Simulation summary

HSE06 hybrid DFT predicts that DySb3S6 (space group P2_1/m) (remark: 4f levels left out) has a computed least direct gap of 1.55 eV and a computed band gap with spin-orbit coupling of 1.46 eV.

Experiment gives ZnAs2 (P21/c) a band gap of 1.05 eV (monoclinic, exciton optical spectroscopy). HSE06 hybrid DFT gives ZnAs2 (zinc diarsenide) (space group P2_1/c) a computed least direct gap of 1.13 eV.

HSE06 hybrid DFT gives olivine-type NaTmGeO4 (remark: 4f levels left out) a computed least direct gap of 5.67 eV and a computed band gap with spin-orbit coupling of 5.55 eV.

HSE06 hybrid DFT predicts that RbTbSe2 (space group R-3m) (remark: 4f levels left out) has a computed least direct gap of 3.54 eV.

r2SCANh gives AgZn2BO4 (space group Pmn2_1) (without spin polarization) a computed least direct gap of 2.83 eV and a density of 6.24 g/cm³.

When Zn2SnO4 (spinel, Fd-3m) is measured, the density is 6.393 g/cm³ (X-ray density). HSE06 hybrid DFT gives Zn2SnO4 (zinc orthostannate) (space group R-3) a computed least direct gap of 2.87 eV, a computed band gap with spin-orbit coupling of 2.87 eV, a density of 5.69 g/cm³ and an energy above competing phases of 120 meV/atom.

HSE06 hybrid DFT predicts that Sr3AsP2 (space group P-62m) has a computed least direct gap of 1.77 eV, a density of 3.78 g/cm³ and an energy above competing phases of 10 meV/atom.

HSE06 hybrid DFT predicts that PbZr3O4F6 (space group Fm-3m) has a computed least direct gap of 4.88 eV and a computed band gap with spin-orbit coupling of 3.83 eV.

HSE06 hybrid DFT gives Li2ZrF6 (space group P-31m) a computed least direct gap of 9.14 eV.

As measured, HoScO3 (Pnma) has a band gap of 5.95 eV (film, ellipsometry). HSE06 hybrid DFT gives HoScO3 (space group Pnma) (remark: 4f levels left out) a computed least direct gap of 6.43 eV and a computed band gap with spin-orbit coupling of 6.42 eV.

HSE06 hybrid DFT predicts that Cu2CdSiSe3S (space group Cm) has a computed least direct gap of 1.69 eV, a computed band gap with spin-orbit coupling of 1.65 eV, a density of 5.10 g/cm³ and an energy above competing phases of 6 meV/atom.

Measurements on AlN (P63mc) find a band gap of 6.28 eV (hexagonal, 0 K) and a density of 3.23 g/cm³ (typical polycrystalline ceramic). r2SCANh predicts that wurtzite aluminum nitride (space group P6_3mc) has a computed least direct gap of 5.67 eV, a density of 3.29 g/cm³ and an energy above competing phases of -1648 meV/atom.

HSE06 hybrid DFT predicts that ordered CuInTe0.5S1.5 (space group C2) has a computed least direct gap of 1.07 eV.

HSE06 hybrid DFT gives GaGe2Sb (space group I-42d) a computed least direct gap of 0.41 eV.

HSE06 hybrid DFT gives CaMnF6 (space group R-3) a computed least direct gap of 5.58 eV.

HSE06 hybrid DFT gives CaY2Te4 (space group C2/m) a computed least direct gap of 1.94 eV, a computed band gap with spin-orbit coupling of 1.32 eV, a density of 4.91 g/cm³ and an energy above competing phases of -2 meV/atom.

r2SCAN meta-GGA predicts that Cu2ZnSiTe3S (space group Cm) has a computed least direct gap of 0.71 eV.

HSE06+D3 gives AgCuZnSiTe4 (space group I-4) a computed least direct gap of 1.13 eV, a density of 5.97 g/cm³ and an energy above competing phases of 23 meV/atom.

HSE06 hybrid DFT predicts that Ag2PtF6 (space group P-31m) has a computed least direct gap of 3.52 eV.

As measured, Bi2Te2S (R-3m) has a band gap of 0.22 eV (polycrystal, from the Seebeck coefficient against temperature) and a density of 7.55 g/cm³ (tetradymite). HSE06+D3 gives Bi2Te2S (space group R-3m) a computed least direct gap of 0.44 eV, a density of 7.94 g/cm³ and an energy above competing phases of -6 meV/atom.

HSE06 hybrid DFT gives La3Cu3Bi4 (space group I-43d) a computed least direct gap of 0.60 eV, a density of 9.38 g/cm³ and an energy above competing phases of -32 meV/atom.

HSE06 hybrid DFT predicts that TlThF5 (space group P2_1/c) has a computed least direct gap of 5.91 eV.

HSE06 hybrid DFT predicts that NaC10NF14 (space group P-1) has a computed least direct gap of 4.20 eV.

HSE06 hybrid DFT gives Ga4SnSb2S (space group I-42m) a computed least direct gap of 0.75 eV.

When BaBi2O6 (P-31m) is measured, the optical gap is 2.6 eV (diffuse reflectance). HSE06 hybrid DFT predicts that BaBi2O6 (space group P-31m) has a computed least direct gap of 2.86 eV.

Measurements on Sr2Nb2O7 (layered perovskite, Cmc21) find a band gap of 4.0 eV. HSE06 hybrid DFT gives Sr2Nb2O7 (strontium pyroniobate) (space group C2/m) a computed least direct gap of 5.78 eV.

HSE06 hybrid DFT gives orthorhombic barium iodide a computed least direct gap of 4.16 eV.

HSE06 hybrid DFT predicts that LiSbO3 (space group R3c) has a computed least direct gap of 3.98 eV, a computed band gap with spin-orbit coupling of 3.88 eV, a density of 5.77 g/cm³ and an energy above competing phases of 27 meV/atom.

HSE06 hybrid DFT gives ordered In0.75Ga1.25O3 (space group Ia-3d) a computed least direct gap of 3.41 eV, a density of 6.63 g/cm³ and an energy above competing phases of 63 meV/atom.

HSE06 hybrid DFT gives Cd6GeO8 (space group Fm-3m) a computed least direct gap of 1.43 eV.

HSE06 hybrid DFT predicts that Li3VS4 (space group P-43m) has a computed least direct gap of 3.27 eV.

HSE06 hybrid DFT predicts that Sr3(BO3)P (space group P6_3/mmc) has a computed least direct gap of 3.19 eV.